We ran r²SCAN on argyrodite Cu8SiSe6 (space group Pmn2_1) and found that its computed band gap is 0.59 eV. In experiments on Cu8SiSe6 (phase matching PDF 00-039-1200, Pmn21), the band gap is 1.33 eV (film, photoluminescence).

When CaZnSi2N4 (space group I-4) is calculated with r2SCAN shifted to the HSE06 gap, the refractive index at 589 nm (across c) is 2.20 and the refractive index at 589 nm (along c) is 2.16.

We ran r²SCAN on SrAl2Cm2O7 (space group I4/mmm) and found that its electron mass (in the ab plane) is 1.3 m_e and its electron mass (along c) is 2.9 m_e.

We ran r²SCAN on KPdCr2O8 (space group P-3) and found that its electron density of states mass is 8.1 m_e, its effective density of conduction states at 300 K is 5.8e+20 per cm³, its distance to the next conduction band of its spin is 0.02 eV, its hole mass is 3.1 m_e, its hole density of states mass is 6.8 m_e and its effective density of valence states at 300 K is 4.5e+20 per cm³.

We ran r2SCAN+rVV10 shifted to the HSE06 gap on EuGa2Br8 (space group C2/m) and found that its refractive index at 589 nm (along b) is 1.76, its refractive index at 589 nm (at 5° from a) is 1.83 and its refractive index at 589 nm (nearly perpendicular to the ab plane) is 1.84.

We ran r²SCAN on Ir2Cu2Zn5 (space group P-1) and found that its states at the Fermi level per eV per atom of its element (Ir 5d) is 0.38, its states at the Fermi level per eV per atom of its element (Cu 3d) is 0.085 and its states at the Fermi level per eV per atom of its element (Zn 3d) is 0.010.

We ran r2SCAN+U on MgTi4O8 (space group P1) and found that its mean electron mass is 5.70 m_e.

We ran r²SCAN on KTlGeF6 (space group P312) and found that its hole mass (in the ab plane) is 1.9 m_e and its hole mass (along c) is 1.9 m_e.

When Ni(SeO3)2 (space group P2_1/c) is calculated with r2SCAN+U, the gap slope with pressure is 9.9 meV/GPa, the computed gap slope with log volume is -0.44 eV, the computed least direct gap slope with log volume is -0.91 eV and the hydrostatic bulk modulus is 45.1 GPa.

When Ba2GdTaO6 (space group C2/m) is calculated with r²SCAN, the volume is 15.4 Å³/atom.

When Ba4Hf3TiO12 (space group Amm2) is calculated with r²SCAN, the hole mass (along a) is 2.2 m_e, the hole mass (along c) is 2.4 m_e and the hole mass (along b) is 2.7 m_e.

When MgCr3(SO4)3(SeO4)3 (space group P1) is calculated with r2SCAN+U, the electrons per atom (filled shells, O 2p) is 4.9 and the band centre from the valence band top (filled shells, O 2p) is -3.22 eV.